## Mg1 Na2 O4 Si1 (space group Pc)
r2SCAN results
atomic volume: 12.6 A^3/atom
experiment: volume 12.65 Å³/atom (diffraction)

## Mn3Ni9Ga4 (space group P4/mmm)
PBEsol+DMFT at 600 K with a fixed double counting results
magnetic-ion PDOS normalized to the total DOS at the poorer DMFT gap edge (0 when the gap is absent or determined by a wide band): 0.00 %

## LiCdCl3 (space group C2/m)
r2SCAN results
modulus of rigidity: 13 GPa
tensile modulus: 33 GPa

## ordered CuIn₀.₅Ga₀.₅Te₂ (space group I4̄)
AMSET (on r2SCAN's bands) results
μn in the cell: 3313.6 cm²/Vs
hole mobility in the cell: 196.0 cm²/Vs

## Ga2 O1 Ti3 (space group P4₁32)
r2SCAN results
atomic volume: 13.2 A^3/atom

## Fe5(PO4)4 (space group P-1), double counting: following, bands: pbesol, kelvin: 600
PBEsol+DMFT at 600 K, paramagnetic results
largest long-lived local moment of the paramagnet along a single axis from dynamical mean-field theory: 4.79 μB
largest instantaneous local magnetic moment along one axis from DMFT: 4.81 μB

## Ca1 Ge2 Mn2 (space group I4/mmm)
r2SCAN results
modulus of rigidity: 48 GPa
tensile modulus: 116 GPa

## N3 Y2 Zr1 (space group C2/m)
r2SCAN results
modulus of rigidity: 147 GPa
tensile modulus: 354 GPa

## MgGa2SiN4 (space group Pmn21)
r2SCAN results
magnetic moment: 0.00 Bohr magnetons per atom

## Mn1 Rh3 (space group Pm3̄m)
revTPSS results
maximum on-site magnetic moment: 3.13 μB
magnetization: 0.00 T
magnitude of the spin polarization at the Fermi level: 0.00 %
energy change from FM to the most stable non-FM ordering: -26 meV per magnetic atom

## NaAg3O2 (space group Ibam)
HSE06 results
theoretical minimum direct band gap: 1.78 eV

## ordered ZnSnSb₀.₅As₁.₅ (space group C2)
r2SCAN+rVV10 results
magnetic moment: 0.00 Bohr magnetons per atom

## Ca2 In8 Ir1 (space group P4/mmm)
r2SCAN results
magnetic moment: 0.00 Bohr magnetons per atom

## LiZrVO4 (space group Imma)
r2SCAN+U+rVV10 results
atomic volume: 11.6 A^3/atom

## Pd7 Sn1 (space group Fm3̄m)
r2SCAN results
ΔHf: -0.26 eV/atom

## Mn1 Pa1 Si1 (space group Pnma)
r2SCAN results
atomic volume: 18.0 A^3/atom